Simulation summary

| formula | space group | case | lab value | functional | remark | result |
|---|---|---|---|---|---|---|
| Ni3TeO6 | R3 | - | volume = 10.37 Å³/atom (292 K, diffraction) | r2SCAN+U | - | cell volume per atom 10 Å3/atom |
| barium disulfide | I4/mcm | - | - | HSEsol | - | E_f -1.6 eV atom⁻¹ |
| MgPNS2 | P21/c | - | - | r2SCAN+rVV10 | - | calculated band gap Eg 3.1 eV |
| LaCoInO5 | P21/c | - | - | r2SCAN+U | - | magnetization M 0.0 μ_B/atom |
| CaAl4As4S | Pmn21 | - | - | r2SCAN | - | E_f -1.0 eV atom⁻¹ |
| RbK3(SeS)(CO3) | P3m1 | - | - | r2SCAN | - | modulus of rigidity 10 GPa; Young's modulus 27 GPa |
| HgNi3O4 | R-3m | - | - | r2SCAN+U | - | calculated direct band gap 0.41 eV |
| Co3Al2 | I4/mmm | double counting: fixed, bands: r2scan, kelvin: 600 | - | r2SCAN+DMFT at 600 K with a fixed double counting | - | minimum of the magnetic-ion character at the VBM and at the CBM (DMFT, 0 if gapless or if the gap is set by a wide band) 0.00 % |
| ScNi4Be8 | I4/mmm | - | - | a learned potential, on a structure that the potential relaxed and DFT didn't | - | volume after relaxation with a machine-learning interatomic potential instead of DFT 9.73 Å3/atom; MLFF formation energy E_form of the MLFF-optimised structure without DFT re-optimisation -0.292 eV atom⁻¹; MLP-predicted formation energy with respect to competing phases for a structure relaxed by the MLP only, without DFT 81 meV atom⁻¹ |
| FeCoPd2Pt2 | Amm2 | - | - | r2SCAN | - | maximum local moment m_max 3.44 Bohr magnetons; μ_0M_s 0.92 T; Fermi-level spin polarization magnitude 25 %; energy gain of the FM state over the most stable alternative spin configuration 35 meV per magnetic atom |
| CuInO(AsO4) | P21/c | - | - | r2SCAN+rVV10 | - | cell volume per atom 12 Å3/atom |
| Ir2VO7 | P21/c | - | - | r2SCAN+rVV10 | the magnetic order is undecided | maximum local moment m_max 0.19 Bohr magnetons; μ_0M_s 0.00 T; Fermi-level spin polarization magnitude 0.00 %; energy gain of the FM state over the most stable alternative spin configuration -2 meV per magnetic atom |
| Be2InSi2N5 | P21 | - | - | r2SCAN | - | density 4.52 g cm⁻³; energy above the lowest-energy combination of other phases 80 meV atom⁻¹; crystal binding energy relative to isolated atoms 5.39 eV atom⁻¹ |
| MgW2O6 | C2/m | - | - | r2SCAN+U | the magnetic order is undecided | magnetization M 0.2 μ_B/atom |
| indium suboxide | P4/nmm | - | - | PET-MAD, harmonic, on a structure that the potential relaxed and DFT didn't | - | MLIP-predicted lowest ω_opt(Γ) (< 0 if imaginary) -2 cm⁻¹; MLIP highest zone-center phonon frequency without the non-analytical correction 502 cm⁻¹; lowest cell-doubling zone-boundary phonon frequency (MLIP, imaginary modes shown as negative) -26 cm⁻¹; wavenumber of the largest imaginary mode from a machine-learned force field (written as negative, 0 if absent) -26 cm⁻¹; maximum phonon frequency (machine-learning potential) 565 cm⁻¹ |
| KSrTaTcO6 | Cmmm | - | - | r2SCAN | - | E_f -2.7 eV atom⁻¹ |
| Ge2N | P21 | - | - | r2SCAN | - | density 4.85 g cm⁻³; energy above the lowest-energy combination of other phases 89 meV atom⁻¹; crystal binding energy relative to isolated atoms 4.19 eV atom⁻¹ |
| Li2FeF4 | Cmmm | - | - | r2SCAN+U | - | K0 85 GPa |
| MnAu2 | Cmcm | - | MnAu2 (body-centred tetragonal, I4/mmm): density = 15.33 g/cm³ (powder, Debye-Scherrer X-ray diffraction) | r2SCAN+rVV10 | - | density 15.02 g cm⁻³; crystal binding energy relative to isolated atoms 3.96 eV atom⁻¹; density of states at the Fermi level 0.297 per eV per atom |
| NbVS4 | Pmmn | - | - | r2SCAN+rVV10 | - | density 4.05 g cm⁻³; energy above the lowest-energy combination of other phases 38 meV atom⁻¹; crystal binding energy relative to isolated atoms 5.13 eV atom⁻¹ |
| BaGeO2(SO4) | P21/c | - | - | r2SCAN | - | E_f -2.2 eV atom⁻¹ |
| Pd3S4 | Fd-3m | - | - | r2SCAN | - | density 5.87 g cm⁻³; energy above the lowest-energy combination of other phases 89 meV atom⁻¹; crystal binding energy relative to isolated atoms 3.77 eV atom⁻¹; density of states at the Fermi level 0.28 per eV per atom |
| Ca2Bi2(PO4)3Cl | P1 | - | - | r2SCAN+rVV10 | - | density 4.77 g cm⁻³; crystal binding energy relative to isolated atoms 5.30 eV atom⁻¹ |
| NaBaAlTeO6 | F-43m | - | - | HSE06 | - | calculated direct band gap 2.64 eV |